Simulation summary

Task: estimate the hybrid DFT (HSE06) result for Si substituting for P (site 5 of 6) in Ga3Al5P8 [Amm2] (1 in 16).
Answer: theoretical largest gap near E_F 1.341 eV, theoretical HOMO-LUMO gap 0.000 eV and highest spin moment of any atom 0.165 μB

Q: What does hybrid DFT (HSE06) give for Cd4Hg3SeTe6 [P1, #1]?
A: The theoretical largest gap near E_F is 0.623 eV and the theoretical HOMO-LUMO gap is 0.623 eV.

Q: What does hybrid DFT (HSE06) give for substitutional Sb on the Te site (site 3 of 3) in Ag2SnTe3 [Cc, #9] (5.56% Sb)?
A: The theoretical largest gap near E_F is 0.281 eV and the theoretical HOMO-LUMO gap is 0.000 eV.
As measured, undoped Ag2SnTe3 (phase not stated) has a band gap of 0.08 eV (thermal gap, transport).

Task: estimate the HISS result for a neutral Pb-on-Te antisite (next to 6 Pb) in MgPb3Se2Te2 [R3m, #160] (32-atom cell).
Answer: theoretical largest gap near E_F 0.294 eV, theoretical HOMO-LUMO gap 0.000 eV, net μ_spin per cell 2 μB and highest spin moment of any atom 0.581 μB

Task: estimate the PBE0 result for a neutral W-on-Y antisite in LiYW2O8 [P2/c, #13] (48-atom cell).
Answer: theoretical largest gap near E_F 2.975 eV, theoretical HOMO-LUMO gap 2.322 eV, net μ_spin per cell 3 μB and highest spin moment of any atom 2.081 μB

Task: estimate the hybrid DFT (HSE06) result for a sheet of Sr2ZnO2I2.
Answer: theoretical largest gap near E_F 3.179 eV and theoretical HOMO-LUMO gap 3.179 eV

Task: estimate the HISS result for In3Ga3As5Sb [Pmm2, #25].
Answer: theoretical largest gap near E_F 0.729 eV and theoretical HOMO-LUMO gap 0.729 eV

Task: estimate the hybrid DFT (HSE06) result for substitutional Zn on the Hg site in AgHg2AlSe4 [I-42m, #121] (1 in 8).
Answer: theoretical largest gap near E_F 1.066 eV and theoretical HOMO-LUMO gap 1.066 eV

Task: estimate the DFT (r2SCAN) result for substitutional Te on the S site in BaS2 [C2/c, #15] (1 in 16).
Answer: theoretical largest gap near E_F 1.690 eV and theoretical HOMO-LUMO gap 1.690 eV
In experiments on BaS2 (C2/c), the band gap is 2.72 eV (nanostructure, diffuse reflectance).

Task: estimate the DFT (r2SCAN) result for MgSb4Te7 [P-3m1, #164].
Answer: theoretical largest gap near E_F 0.437 eV and theoretical HOMO-LUMO gap 0.437 eV

Q: What does hybrid DFT (HSE06) give for a neutral vacant O site (site 4 of 4) in Ba2In2O5 [Pmm2, #25] (36-atom cell)?
A: The theoretical largest gap near E_F is 2.348 eV and the theoretical HOMO-LUMO gap is 2.348 eV.
When Ba2In2O5 (Ima2) is measured, the optical gap is 2.94 eV (at an unstated temperature, by diffuse reflectance spectroscopy, on a polycrystal).

Task: estimate the BEEF-vdW result for substitutional Ge on the Sb site (site 1 of 3) in BiSb3S6 [P2_1/m, #11] (1 in 12).
Answer: theoretical largest gap near E_F 0.967 eV and theoretical HOMO-LUMO gap 0.000 eV

Q: What does HSEsol give for B4PAs2Sb [Pmm2, #25]?
A: The theoretical largest gap near E_F is 1.172 eV and the theoretical HOMO-LUMO gap is 1.172 eV.

Q: What does hybrid DFT (HSE06) give for a neutral In-on-Al antisite (site 2 of 2) in InAlN2 [R3m, #160] (32-atom cell)?
A: The theoretical largest gap near E_F is 1.594 eV and the theoretical HOMO-LUMO gap is 1.594 eV.
When Al0.5In0.5N (alloy, wurtzite, P63mc) is measured, the optical gap is 2.56 eV (film, sputtered on sapphire, degenerate n-type 10^20-10^21 cm-3, Burstein-Moss shifted).

Q: What does r2SCAN+rVV10 give for Pb substituting for Al (site 3 of 3) in Ga4Al3P4As3 [R3m] (1 in 9)?
A: The theoretical largest gap near E_F is 0.828 eV and the theoretical HOMO-LUMO gap is 0.000 eV.

Task: estimate the DFT (r2SCAN) result for a neutral P-on-Ge antisite in a sheet of GeP (48-atom cell).
Answer: theoretical largest gap near E_F 1.461 eV and theoretical HOMO-LUMO gap 0.000 eV

Q: What does rMS-RPBEl give for K2NaFeO3 [Cmme, #67]?
A: The theoretical largest gap near E_F is 2.230 eV and the theoretical HOMO-LUMO gap is 2.230 eV.

Q: What does DD-RSH-CAM give for substitutional Bi on the Ni site in spinel Ni2GeO4 (1 in 8) (remark: doubtful: the moment doesn't fit the electron count, so bands are partly filled on this k-mesh)?
A: The theoretical largest gap near E_F is 2.688 eV, the theoretical HOMO-LUMO gap is 0.000 eV, the net μ_spin per cell is 13.75 μB and the highest spin moment of any atom is 1.850 μB.

Task: estimate the r2SCAN+rVV10 result for substitutional Ta on the Ni site in wolframite-type NiMoO4 [P2/c, #13] (1 in 4) (remark: not the ground state; doubtful: the run may have ended in a false, metastable or unconverged electronic or spin state).
Answer: theoretical largest gap near E_F 0.928 eV
Experiment gives undoped NiMoO4 (P2/c) a band gap of 1.7 eV (polycrystal, 295 K, optical reflectance edge).

Q: What does DD-r2SCANH give for a neutral vacant Sr site in SrZnC2N4 [P2_1/m, #11] (32-atom cell) (remark: doubtful: the moment doesn't fit the electron count, so bands are partly filled on this k-mesh)?
A: The theoretical largest gap near E_F is 3.712 eV, the theoretical HOMO-LUMO gap is 0.000 eV, the net μ_spin per cell is 1.5 μB and the highest spin moment of any atom is 0.416 μB.

Q: What does DD-r2SCANH give for substitutional Cd on the Ga site in beta-AgGaO2 (1 in 8)?
A: The theoretical largest gap near E_F is 1.117 eV, the theoretical HOMO-LUMO gap is 0.506 eV, the net μ_spin per cell is 1 μB and the highest spin moment of any atom is 0.298 μB.
Experiment gives undoped AgGaO2 (β, Pna21) a band gap of 2.1 eV.

Task: estimate the r2SCAN50 result for a neutral As vacancy (site 5 of 8) in In5Ga3As8 [Pm] (32-atom cell).
Answer: theoretical largest gap near E_F 0.210 eV and theoretical HOMO-LUMO gap 0.000 eV

Q: What does DD-RSH-CAM give for K2Pd3Se4 [Fddd, #70]?
A: The theoretical largest gap near E_F is 2.090 eV and the theoretical HOMO-LUMO gap is 2.090 eV.

Q: What does HISS give for a neutral Hf-on-Ge antisite in HfGe3Si2N8 [R3m, #160] (28-atom cell)?
A: The theoretical largest gap near E_F is 3.624 eV and the theoretical HOMO-LUMO gap is 3.624 eV.

Task: estimate the hybrid DFT (HSE06) result for a neutral Sn interstitial in CaSnN2 [I-42d] (32-atom cell).
Answer: theoretical largest gap near E_F 1.242 eV and theoretical HOMO-LUMO gap 1.242 eV
In the lab, undoped CaSnN2 (R-3m) shows a band gap of 2.3 eV (UV-vis diffuse reflectance).

Q: What does DFT-LDA give for a neutral native Rb interstitial in Rb2P3 [Fmmm, #69] (30-atom cell)?
A: The theoretical largest gap near E_F is 0.556 eV and the theoretical HOMO-LUMO gap is 0.000 eV.

Task: estimate the DFT (r2SCAN) result for substitutional Bi on the Mg site in MgAu2F8 [P2_1/c, #14] (1 in 4).
Answer: theoretical largest gap near E_F 1.186 eV and theoretical HOMO-LUMO gap 0.851 eV

Task: estimate the BEEF-vdW result for substitutional Ag on the Zn site (site 2 of 3) in modified spinel Zn2SiO4 (1 in 8) (remark: doubtful).
Answer: theoretical largest gap near E_F 1.491 eV
When undoped Zn2SiO4 (willemite, R-3) is measured, the band gap is 5.4 eV.

Task: estimate the hybrid DFT (HSE06) result for substitutional Te on the S site (site 1 of 3) in Mg2Zn2S3Se [Pm, #6] (1 in 12).
Answer: theoretical largest gap near E_F 3.246 eV and theoretical HOMO-LUMO gap 3.246 eV

Task: estimate the TASK result for substitutional Se on the N site (site 3 of 7) in Sc4Al3N7 [R3m, #160] (4.76% Se).
Answer: theoretical largest gap near E_F 0.961 eV and theoretical HOMO-LUMO gap 0.000 eV

Q: What does r2SCAN-L give for substitutional Se on the O site in scheelite-type YVO4 (1 in 16)?
A: The theoretical largest gap near E_F is 1.453 eV and the theoretical HOMO-LUMO gap is 1.453 eV.
As measured, undoped YVO4 (I41/amd) has an optical gap of 4.0 eV (absorption edge, approximate).

Q: What does hybrid DFT (HSE06) give for CsLiTlBi [R3m, #160]?
A: The theoretical largest gap near E_F is 0.687 eV and the theoretical HOMO-LUMO gap is 0.687 eV.